Crystal  Symmetry  Case  Method  Calculated electronic band gap [eV]  measured
alpha-quartz silicon(IV) oxide  #152  +1.2% uniaxial deformation along [0001]  PBEsol  5.67  unstrained SiO2 (quartz, P3121): band gap 9.0 eV (approximate)
V (vanadium metal)  #229  +0.75% biaxial strain parallel to (110)  PBEsol  0.00  unstrained V (Im-3m): band gap 0 eV (a metal, no gap)
B1 In1 N2  #122  -  LDA  1.94  -
CuAu-ordered Ga$_2$PAs  #115  -  GW (G0W0@PBE)  1.64  GaP0.5As0.5 (alloy, F-43m): band gap 2.05 eV
antifluorite dilithium telluride  #225  -  HSE06@PBE  3.10  -
B1 Ga1 P2  #115  (001) in-plane biaxial strain of -1.5%, no out-of-plane cell relaxation  B3PW91  1.33  -
LaRu3B2  P6/mmm  -  r2SCAN+rVV10  0.00  -
Al2 As1 In1 P2  #119  (001) in-plane biaxial strain of +3%, no out-of-plane cell relaxation  PBEsol+D3  1.49  -
Br1 Cs4 I3  #229  -  PBEsol  3.85  -
antifluorite sodium monoxide  -  -  GLLB-SC  5.74  -
Cu1 Lu1 S2  #156  -  PBE0  2.99  -
CrB-type nickel monoboride  -  -  AM05  0.00  band gap 0 eV (metallic, no gap)
ZnO  F-43m  +1.2% biaxial strain in the (001) plane  HSE06@PBE  2.39  unstrained ZnO (zinc blende, F-43m): band gap 3.27 eV
Al1 B1 N1 P1  #156  +1.6% biaxial strain parallel to (0001)  HSE06@PBE  2.09  -
Na$_2$Te (disodium telluride)  #225  -  GW (G0W0@PBE)  3.49  -
MgO (magnesium monoxide)  -  -1.2% biaxial strain parallel to (001)  HSE06@PBE  6.60  unstrained MgO (Fm-3m): band gap 7.8 eV
Al1 B3 N4  #215  -  GW (G0W0@PBEsol)  5.12  -
Be2 Mg1 N2  #164  pressurized to 3 GPa  r2SCAN  4.76  -
Ti$_2$CGa MAX phase  -  -  r2SCAN  0.00  -
rock-salt barium monotelluride  -  +1.5% uniaxial deformation along [110], cell otherwise fixed  LDA  1.80  -
C  R-3m  -3% biaxial strain in the (0001) plane, other dimensions held  rev-vdW-DF2  0.00  unstrained C (diamond, Fd-3m): band gap 5.45 eV (298 K)
Mg1 O2 Zn1  #187  +2% uniaxial deformation along [1-100], cell otherwise fixed  mBJ  3.19  Mg0.5Zn0.5O (alloy): band gap 4.5 eV (film)
TaV$_2$ Laves phase  #227  (001) in-plane biaxial strain of +3%, no out-of-plane cell relaxation  LDA  0.00  unstrained TaV2 (C-15, Fd-3m): band gap 0 eV (a metal, no gap)
hexagonal trilithium phosphide  -  -  r2SCAN  1.06  -